compound	symmetry	case	theory	remark	result	measured
CdHgZnS₃	P3m1	-	PBEsol	-	electron band mass 0.07 m₀	-
Hf2VTiO8	P-4m2	-	PET-OMat-S (machine-learned potential)	-	lowest q = 0 optical phonon frequency ν_opt (minus sign if imaginary) -141.2 cm⁻¹	-
Hf8Si7Ge	C2/m	-	PET-MAD-S 1.6 (machine-learned potential)	doubtful: it relaxed to a cell whose proportions differ from the given one's by over 8%	volume 17.8 Å³ per atom	-
Rb₂GeSe₃	C2/m	biaxially strained by -1.5% in the (001) plane	PBEsol	-	volume 33.2 Å³ per atom	unstrained Rb2GeSe3 (C2/m): volume 33.99 Å³/atom (diffraction)
VO	I4/mmm	under 8 GPa pressure	PBE+U	-	total magnetic moment per atom 0.00 μ_B/atom	-
W₂Fe₄O₉	P3̄c1	-	PBE+U	-	total magnetic moment per atom 0.93 μ_B/atom	-
Mg2PtZn	P4/mmm	on the lattice of Li2PtZn	PBE	doubtful	mean Fermi speed 9.114 10⁵ m/s	-
WMo5	C2/m	-	r2SCAN	-	volume 15.7 Å³ per atom	-
Nb4CP3	Pmmm	at 5 GPa	PET-MAD-S 1.6 (machine-learned potential)	-	volume 14.7 Å³ per atom	-
MgSiO3	Pbcn	-1.5% biaxial strain in the (010) plane	LDA	-	volume 10.3 Å³ per atom	unstrained MgSiO3 (Pbcn): volume 10.76 Å³/atom (298 K, diffraction)
ordered MoSe₁.₅Te₀.₅	Pmn2₁	-	HSE06@PBE	-	calculated min. direct gap 1.226 eV	MoSe1.5Te0.5 (alloy, P63/mmc): optical gap 1.42 eV (1 layer, photoluminescence peak)
AgIn	P-6m2	+4.5% biaxial strain in the (0001) plane, other dimensions held	PBE	-	average DOS within approximately ±0.2 eV of the Fermi level 0.326 states/eV per atom; mean Fermi speed 11.20 10⁵ m/s; strain energy per atom 25.66 meV atom⁻¹; mean in-plane stress σ∥ (positive = tensile) 3.823 GPa	-
orthorhombic NiGe	Pnma	sheared by +2.25% between the [100] and [010] axes	PBE	-	average DOS within approximately ±0.2 eV of the Fermi level 0.278 states/eV per atom	-
CrGaO₃	R32	ε_biax = +2.25% in the (0001) plane, all other strains zero	PBEsol	-	average nearest-neighbor distance ⟨dNN⟩ 1.982 angstrom; shortest O–neighbor distance in the first coordination shell 1.974 angstrom; maximum distance from O to its first-shell neighbors 2.089 angstrom	-
PtCu	Cmmm	-	LDA	-	average DOS within approximately ±0.2 eV of the Fermi level 0.427 states/eV per atom; mean Fermi speed 7.563 10⁵ m/s	-
ordered Ga₀.₅Al₀.₅Bi	Cm	-	MACE-MPA-0 (machine-learned potential)	-	bulk modulus B0 44 GPa	-
perovskite-type GdRh₃B	-	-2.4% [001] uniaxial strain	PBE	-	total magnetic moment per atom 1.37 μ_B/atom	unstrained GdRh3B (cubic perovskite, Pm-3m): saturation moment per atom 1.384 μB (powder, in a saturating field, SQUID magnetometry)
ordered In₀.₂₅Ga₀.₂₅Al₀.₅Sb	Pmm2	under 4 GPa pressure	PET-OMAD-S (machine-learned potential)	without LO-TO splitting	highest-frequency Γ mode without LO–TO splitting 338 cm⁻¹	-
AuGaPAs	Pmm2	-	PBEsol	-	mass per unit volume 7.183 g/cm³; average nearest-neighbor distance ⟨dNN⟩ 2.370 angstrom; a-axis length 3.749 angstrom; unit cell dimension b 3.860 angstrom; c 5.953 angstrom; mean distance between the gold site and the 4 closest atoms 2.452 angstrom	-
ordered Si₀.₂₅Ge₀.₇₅	P3m1	biaxially strained by +3% in the (0001) plane	GFN1-xTB (tight binding)	-	strain energy per atom 18.95 meV atom⁻¹; mean in-plane stress σ∥ (positive = tensile) 3.969 GPa	-
ordered AlP₀.₅As₀.₅	R3m	-	PET-MAD-S 1.6 (machine-learned potential)	-	single-crystal elastic constant C44 38.32 GPa	-
Ta6GeSi	Pm-3	-1% biaxial strain in the (110) plane	PBEsol	-	average DOS within approximately ±0.2 eV of the Fermi level 1.026 states/eV per atom; strain energy per atom 3.668 meV atom⁻¹; mean in-plane stress σ∥ (positive = tensile) -3.430 GPa	-
rutile (TiO₂)	-	biaxially strained by -0.75% in the (001) plane	PBEsol	without LO-TO splitting	highest-frequency Γ mode without LO–TO splitting 809 cm⁻¹	unstrained TiO2 (rutile, P42/mnm): highest zone-centre phonon 826 cm⁻¹ (B2g, highest Raman-active mode)
ordered Ga₀.₅Al₀.₅N	P3m1	-1% [0001] uniaxial strain	MS2	-	electron band mass 0.23 m₀	-
rutile-type VF₂	-	biaxially strained by +1% in the (001) plane	PBEsol	-	total magnetic moment per atom 1.00 μ_B/atom	-
InGaAlAs₃	P3m1	-	PBEsol	-	volume 24.6 Å³ per atom	-
Ga2PAs	P3m1	-	HSE06	-	calculated min. direct gap 1.560 eV	GaP0.5As0.5 (alloy, F-43m): smallest direct gap 2.04 eV (polycrystal, 1e+17 carriers per cm³, 300 K, electroreflectance)
Pb₂SbVO₆	Amm2	uniaxial [010] strain of +2%, laterally clamped	PBEsol	-	average nearest-neighbor distance ⟨dNN⟩ 2.057 angstrom; shortest O–neighbor distance in the first coordination shell 1.917 angstrom; maximum distance from O to its first-shell neighbors 2.129 angstrom	-
Mo₂Ni	P3̄m1	-	LDA	-	volume 13.5 Å³ per atom	-
TaVO₅	I4mm	under 4 GPa pressure	PBE	-	ΔV/V0 -2.805 %	-
CoPtNi2Si4	Pm	-1.2% biaxial strain in the (001) plane	rSCAN	-	calculated bandgap 0.00 eV	-
β-quartz SiO₂	-	-	non-SCC DFTB (tight binding)	-	total energy with respect to the Pna21 structure 1.76 meV atom⁻¹	-